First-principles data

Si–Te pair (neutral atoms, isolated), lowest electronic state found, relative to the separate atoms by scalar-relativistic Hartree-Fock (remark: not checked against measurements) -> interaction energy (0.6 Å apart) 815.2 eV, interaction energy (0.7 Å apart) 500.0 eV, interaction energy (0.8 Å apart) 306.3 eV, interaction energy (0.9 Å apart) 193.1 eV, interaction energy (1 Å apart) 126.5 eV, interaction energy (1.1 Å apart) 85.39 eV
BPSG dielectric containing three boron and two phosphorus atoms per 14 silicon atoms (represented by Si28B6P4O75), reaction Si-O + H2O → Si-OH + H-O of one molecule with one Si-O bond, at one 1.62 Å bond picked for a low transition state, with the attacked Si bonded to 4 O, and the leaving O to 2 Si at an angle of 144° to the bond by r2SCAN+rVV10 (remark: this method missed its lab check on reaction energies; the glass is a bond-switching model) -> free energy of reaction (each gas at 1 bar, 25 °C) 0.09 eV, free energy of reaction (each gas at 1 bar, 400 °C) 0.70 eV, free energy of reaction (each gas at 1 bar, 900 °C) 1.47 eV
amorphous Al2O3 with 7.2 OH per nm², reaction O-H* + HBpin → O-B(pin)* + H2 (HBpin = pinacolborane), 1.11 nm² cell, gas at 10 Pa by transition-state theory on r2SCAN+rVV10 (remark: this method missed its lab check on sticking probabilities; a higher saddle may lie on the way; includes a surface proton's move; one patch of a glass that a learned potential made; other bonds change too; the slab has a lower form) -> log10 of the net rate per site in s⁻¹, ignoring competing reactions (150 °C) 3.7, log10 of the net rate per site in s⁻¹, ignoring competing reactions (250 °C) 3.3, log10 of the net rate per site in s⁻¹, ignoring competing reactions (350 °C) 2.5, log10 of the net rate per site in s⁻¹, ignoring competing reactions (450 °C) 2.0
gas-phase reaction CH3CH2OH + Si(NH2)(OSiH3)3 → NH3 + Si(OSiH3)3(OCH2CH3), second reactant: a molecular model of an amino group on oxide; surface modeled: silicon oxynitride by ωB97X-D3(BJ) -> H-O distance (reacting bond in the first reactant) 0.96 Å, H-O Mayer bond order (reacting bond in the first reactant) 0.98, Si-N distance (reacting bond in the second reactant) 1.70 Å, Si-N Mayer bond order (reacting bond in the second reactant) 1.31, Hirshfeld charge on the Si at the reaction site in the second reactant 0.58 e
Li single atom on pristine 1H-phase WSe2 monolayer, free-standing, at the transition state for passing through by r2SCAN+rVV10 -> distance from the sheet's mid-plane 0.33 Å, Bader charge of Li 0.80 e, Hirshfeld moment of Li 0.03 μB, net spin moment 1 μB, shortest Li-W distance 2.27 Å, shortest Li-Se distance 2.30 Å
In4 Rh2 Zr5 (Pbam), axes c < a < b by r²SCAN -> lattice constant a 7.605 Å, lattice constant b 17.477 Å, lattice constant c 3.405 Å; vs experimental value: a = 7.583, b = 17.398, c = 3.374 Å (diffraction, on the paper's own axes)
Ga1 N1, complex formed by Mg at the Ga position and a Ga vacancy defect, charge -1, spin 3/2, about C1 symmetry, nucleus: Mg with 4 N at 2.01 to 2.06 Å, part of the defect, 2.01 Å from the atom with the most spin by PBEsol on HSE06 geometries -> quadrupole coupling eQVzz/h of ²⁵Mg 4.63 MHz, net spin on the atom (in its Voronoi cell) 0.003 electrons
zinc-blende ZnSe (F-43m), N on Se's site next to interstitial H, charge 0, C3v symmetry, local vibrational mode: the 3rd highest of 4, 2-fold degenerate by HSE06 at r2SCAN's lattice -> harmonic wavenumber (64-site cell, one k-point) 522 cm-1
Si (Fd-3m), ordered alloy formed by replacing 1 out of every 16 Si atoms with Sb, neutral Si15Sb cell of symmetry F-43m, in tension along [111], other stresses relaxed by GGA-PBEsol -> true tensile stress (at 15% tensile strain) 16.4 GPa, true tensile stress (at 17.5% tensile strain) 16.6 GPa, true tensile stress (at 20% tensile strain) 16.4 GPa, true tensile stress (at 22.5% tensile strain) 14.9 GPa
amorphous Ga-Zn oxide (Ga:Zn = 1:2) by HSE (remark: a learned potential made the glass) -> share of the highest filled state on Ga 1 %, share of the highest filled state on Zn 18 %, share of the highest filled state on O 81 %
gas-phase reaction Al(N(CH3)2)(C2H5)2 → Al(N(CH3)2)(C2H5) + C2H5 by a collision-limit estimate on CCSD(T)//PBE0-D3(BJ) with Lindemann falloff (remark: not checked against measurements) -> log10 of an upper bound on the rate constant in s⁻¹ (300 °C, in 100 Pa of N2) -9.7
hydroxylated monoclinic HfO2(-111) surface (2.3 terminal OH/nm², 2.3 bridging OH/nm²), Cl atom (bonded to Si; accepting an H bond from O) of intact adsorbed Si(nPr)Cl3, coverage 0.76 per nm² by r2SCAN ΔSCF on r2SCAN+rVV10 geometries (remark: its lab check passed, but had no case like this; at best metastable, as a reacted form is lower) -> core-level Cl 2p3/2 binding energy (from the vacuum level of the adsorbate-free surface, calibrated to one measured line) 204.04 eV
non-crystalline In–Ga–Zn oxide with [In]:[Ga]:[Zn] = 5:1:3, Ga atom (bonded to 4 O at 1.84 to 1.90 Å), defect-free, quenched sample 4 by r2SCAN with semicore states (remark: such values missed their lab check; a learned potential made the glass) -> quadrupole coupling C_Q of ⁷¹Ga -9.3 MHz
single H atom adsorbed on the bcc Mo(211) surface in each periodic cell, 146 Å² surface cell by r²SCAN (remark: not checked against measurements) -> fraction of reflected electrons that keep their in-plane wavevector 0.89, fraction of electrons reflected into another band 0.20
pristine W(110), TaCl5 adsorbed on a full inhibitor layer of aniline (bound by aniline → C6H6N* + ½ H2; 2.0 per nm²), 1.48 nm² cell by optB88-vdW//r2SCAN+rVV10 (remark: not checked against measurements; the inhibitors move aside, over an unknown barrier) -> molecular adsorption energy (negative if bound) -2.49 eV
polar o-HfO2 with 3.12% of the cations replaced by Sr and 1.56% of the O sites left vacant as compensation, (001) film at -2% biaxial strain, one quasi-random Hf31SrO63 cell, lowest unconstrained path found for polarization reversal in 32 formula units by HSE06 on r2SCAN+rVV10 geometries -> calculated band gap (at the transition state) 5.45 eV